monoclinic Mn2 Na3 O6 Sb1 (C2/m) by DFT-r2SCAN → maximum local moment m$_{max}$ 4.21 Bohr magnetons, magnetic polarization J 0.00 T, magnetic energy difference ΔE = E$_{other}$ − E$_{FM}$ (lowest-energy other order) -29 meV per magnetic atom
hexagonal Na1 Sb1 Zn1 (P6$_3$mc) by DFT-HSE06 → magnetization M 0.0 μ_B/atom
orthorhombic Li1 P1 Sr1 (Pnma) by r²SCAN+rVV10 → volume per atom 21 Å^3/atom
monoclinic Co1 O6 Si2 Sr1 (C2/c) by DFT-PBEsol → heat of formation -2.5 eV/atom
BiCu2BS4 (Ama2) by DFT-PBE → calculated minimum vertical gap between the valence and conduction bands 0.44 eV
Li5Mg3MoO8F (P31m) by DFT-r2SCAN → ρ 3.59 g/cm^3, energy above the convex hull of competing phases 35 meV per atom, cohesive energy (E$_{coh}$) 4.93 eV/atom
spinel LiTi$_2$O$_4$ (Fd$\bar{3}$m) by DFT-PBEsol → volume per atom 10 Å^3/atom [experiment: volume 10.55 Å³/atom (diffraction)]
Cs2Zn3S4 (C222) by GW (G0W0 from r²SCAN) → calculated energy band gap 4.2 eV
tetragonal Cs2 F6 K1 Ti1 (I4/mmm) by DFT-r2SCAN → heat of formation -3.4 eV/atom
cubic Cr1 F6 Pd1 Rb1 (F$\bar{4}$3m) by r²SCAN+U fit to orders → width of the magnon spectrum from mapping the energies of magnetic orders onto a spin model 108 meV, Weiss constant from a fit to ordered spin states 217 K, spin-wave stiffness D from energy mapping 90 meV Å²
RbIr4Sb2 (Cmmm) by r²SCAN+rVV10 → heat of formation -0.2 eV/atom
monoclinic I1 O2 (P2$_1$/c) by r²SCAN+rVV10 → volume per atom 17 Å^3/atom [experiment: volume 16.22 Å³/atom (298 K, diffraction)]
tetragonal Br4 Cs1 Lu1 (I4$_1$/a) by DFT-PBE → magnetization M 0.0 μ_B/atom
monoclinic Ag1 Ca1 F5 (C2/c), no spin by DFT-r2SCAN → ρ 3.75 g/cm^3, cohesive energy (E$_{coh}$) 3.80 eV/atom
HfPtGa (P63/mmc), no spin by DFT-r2SCAN → ρ 14.58 g/cm^3, cohesive energy (E$_{coh}$) 5.89 eV/atom, Fermi-level density of states 0.55 per eV per atom
tetragonal Cs1 In1 Sn1 Te4 (I$\bar{4}$) by r²SCAN+rVV10 → volume per atom 41 Å^3/atom
rhombohedral Al1 B2 Eu1 O6 (R$\bar{3}$) by DFT-PBEsol → PBEsol band gap excluding f states (at the Hubbard-I valence) 5.2 eV
rhombohedral In1 Na1 Se4 Zn2 (R$\bar{3}$m) by r²SCAN+rVV10 → volume per atom 23 Å^3/atom
natisite-type Li$_2$TiSiO$_5$ by r²SCAN+D4 → ρ 3.13 g/cm^3, energy above the convex hull of competing phases -15 meV per atom
orthorhombic Ni1 Pt1 V1 (Cmcm) by DFT-r2SCAN → heat of formation -0.4 eV/atom
orthorhombic Li1 Ni3 O4 (Cmmm) by r²SCAN+U → heat of formation -1.4 eV/atom
t-LaVO$_4$ by DFT-r2SCAN → volume per atom 15 Å^3/atom [experiment: LaVO4 (P21/c): volume 13.91 Å³/atom (diffraction)]
cubic Cl8 Co1 Li6 (Fm$\bar{3}$m) by DFT-r2SCAN → calculated minimum vertical gap between the valence and conduction bands 1.83 eV
tetragonal Mo1 O5 P1 (P4/n) by r²SCAN+rVV10 → volume per atom 11 Å^3/atom [experiment: Mo1 O5 P1 (Cc): volume 12.23 Å³/atom (300 K, diffraction)]